Simulation summary

1. AgAuTe4 (space group P2/c): PBE aggregate shear modulus 17.1 GPa, orientation-averaged Young's modulus 42.5 GPa, orientation-averaged Poisson's ratio 0.242, c$_{11}$ 53.4 GPa, c$_{12}$ 19.6 GPa, c$_{13}$ 18.7 GPa
2. Cu3SbSe4 (space group I-42m): LDA aggregate shear modulus 23.2 GPa, orientation-averaged Young's modulus 63.3 GPa, orientation-averaged Poisson's ratio 0.362, c$_{11}$ 97.5 GPa, c$_{12}$ 67.3 GPa, c$_{13}$ 66.6 GPa; vs observed: shear modulus = 19 GPa (298 K), Young's modulus = 53 GPa (298 K), Poisson's ratio = 0.3 (polycrystal, 96.6% dense, 295 K, from measured sound velocities)